{"formula": "Ti2NbHfSi4", "sg": "#47", "case": "pressure: 4 GPa", "xc": "PBE", "calculated bandgap [eV]": 0.0}
{"formula": "NaLaPt10", "sg": "P6/mmm", "xc": "PET-OMat-S (machine-learned potential)", "volume [Å^3/atom]": 19}
{"formula": "L12 Ni3Fe", "sg": "Pm-3m", "xc": "WC", "magnetic moment [μB per atom]": 1.2, "measured": "saturation moment per atom = 1.2 μB (Cu3Au type, 0 K, ordered state)"}
{"formula": "AlGaNP", "sg": "#156", "xc": "PET-OMAD-S+D3(BJ) (machine-learned potential)", "heat of formation [eV per atom]": -0.6}
{"formula": "ordered Sn0.5Si0.5O2", "sg": "#3", "case": "under biaxial strain of -1.2% in the (100) plane", "xc": "HSE06@PBE", "calculated bandgap [eV]": 4.0}
{"formula": "zinc-blende CdTe", "sg": "F-43m", "xc": "bond-order (force field)", "volume [Å^3/atom]": 34, "measured": "volume = 34.01 Å³/atom (diffraction)"}
{"formula": "Sr3FeWO7", "sg": "I4mm", "case": "+3.6% shear strain between [001] and [110]", "xc": "SevenNet-l3i5 (machine-learned potential)", "energy difference ΔE with respect to the unstrained lattice [meV/atom]": 2.872, "τ [GPa]": 1.795}
{"formula": "Zn3CoO4", "sg": "#6", "xc": "PBEsol", "volume [Å^3/atom]": 12}
{"formula": "V2GeO2", "case": "sheet", "xc": "PBEsol", "magnetic moment [μB per atom]": 0.4}
{"formula": "monoclinic WZnO4", "xc": "PBE", "volume [Å^3/atom]": 11, "measured": "volume = 11.07 Å³/atom (293 K, diffraction)"}
{"formula": "VBaS3", "sg": "#194", "xc": "SevenNet-l3i5 (machine-learned potential)", "volume [Å^3/atom]": 22, "measured": "volume = 22.06 Å³/atom (diffraction)"}
{"formula": "AlInPCl", "sg": "#160", "xc": "vdW-DF-cx", "electron effective mass [m0]": 0.37}
{"formula": "MoSnS4", "sg": "#74", "xc": "PBEsol", "heat of formation [eV per atom]": -0.5}
{"formula": "MgBaS2", "sg": "#166", "xc": "PW91", "heat of formation [eV per atom]": -1.7}
{"formula": "3C-SiC", "case": "under biaxial strain of -1% in the (001) plane", "xc": "EDIP (force field)", "volume [Å^3/atom]": 10, "measured": "unstrained SiC (F-43m): volume = 10.35 Å³/atom (diffraction)"}
{"formula": "ordered NiSi0.75Ge0.25", "sg": "#6", "case": "-3.6% (010) biaxial strain, out-of-plane dimension fixed", "xc": "MACE-MPA-0 (machine-learned potential)", "energy difference ΔE with respect to the unstrained lattice [meV/atom]": 40.28, "average in-plane stress (tensile positive) [GPa]": -15.70}
{"formula": "ordered Ga0.75Al0.25P0.25As0.75", "sg": "#8", "xc": "PBE", "hole effective mass (harmonic mean over directions) [m0]": 0.120}
{"formula": "ordered BaZr0.5Ti0.5O3", "sg": "#225", "case": "+2% (001) biaxial strain, out-of-plane dimension fixed", "xc": "PET-OMat-S (machine-learned potential)", "energy difference ΔE with respect to the unstrained lattice [meV/atom]": 12.27, "average in-plane stress (tensile positive) [GPa]": 6.581}
{"formula": "ordered In0.75Ga0.25Te0.75Se0.25", "sg": "#71", "case": "under uniaxial strain of +2.4% in the [100] direction, other dimensions fixed", "xc": "r2SCAN", "mean nearest-neighbour (NN) spacing [Å]": 2.951, "shortest Te–neighbor distance in the first coordination shell [Å]": 2.971, "longest center-to-vertex distance in the Te coordination polyhedron [Å]": 3.145}
{"formula": "Y2O2Te", "sg": "#139", "case": "+2% (001) biaxial strain, out-of-plane dimension fixed", "xc": "PBEsol", "hole effective mass (harmonic mean over directions) [m0]": 0.429, "energy difference ΔE with respect to the unstrained lattice [meV/atom]": 10.34, "average in-plane stress (tensile positive) [GPa]": 4.416}
{"formula": "NaK5S3", "sg": "#189", "xc": "r2SCAN", "remark": "doubtful", "hole effective mass (harmonic mean over directions) [m0]": 0.988}
{"formula": "AlInPd", "sg": "#216", "xc": "SevenNet-0 (machine-learned potential)", "arithmetic mean of the Voigt and Reuss shear moduli [GPa]": 12.88, "polycrystalline Young's modulus (Hill) [GPa]": 36.89, "elastic modulus C11 [GPa]": 108.7, "elastic modulus C12 [GPa]": 82.02, "elastic modulus C44 [GPa]": 12.58, "Poisson's ratio νH in the Hill approximation": 0.432}
{"formula": "Sn2Au3Ag3", "sg": "#6", "xc": "SCAN", "electronic DOS in a window of about ±0.2 eV centered on the Fermi energy [states/eV per atom]": 0.282}
{"formula": "B2 CsI", "xc": "PBE", "hole effective mass (harmonic mean over directions) [m0]": 1.026}
{"formula": "InSe", "case": "sheet", "xc": "PBEsol", "electron effective mass [m0]": 0.35}
{"formula": "ordered ScIn0.5Ga0.5O3", "sg": "#146", "case": "ordered, space group R3, 62% unlike pairs", "xc": "PBE0", "calculated bandgap [eV]": 5.3}
{"formula": "Pt2Si", "sg": "#139", "case": "under uniaxial strain of +1.5% in the [001] direction", "xc": "PBE", "avg. transverse strain εT [%]": -0.437}
{"formula": "CsLiTa2O6", "sg": "Fm-3m", "case": "at 2.5 GPa", "xc": "PBEsol", "volume [Å^3/atom]": 13}
{"formula": "ordered Mg0.5Cd0.5Cl2", "case": "sheet", "xc": "PBEsol", "ionisation energy [eV]": 7.9}
{"formula": "GaBO2S", "sg": "#46", "xc": "PBE", "volume [Å^3/atom]": 14}
{"formula": "Ni3CoO4", "sg": "#10", "case": "under uniaxial strain of -1.5% in the [100] direction", "xc": "PBEsol", "volume [Å^3/atom]": 9}
{"formula": "L12 Pt3Mn", "sg": "Pm-3m", "xc": "PBE", "elastic modulus C44 [GPa]": 115.1, "maximum site-projected spin moment [Bohr magnetons]": 3.807, "isotropically averaged Drude plasma energy [eV]": 6.008, "direction-averaged ρλ [10⁻¹⁶ Ω m²]": 7.617, "Poisson's ratio νH in the Hill approximation": 0.314, "vL (polycrystal) [km s⁻¹]": 4.398, "measured": "ordered moment = 3.6 μB (for Mn, 77 K, neutron diffraction with magnetization)"}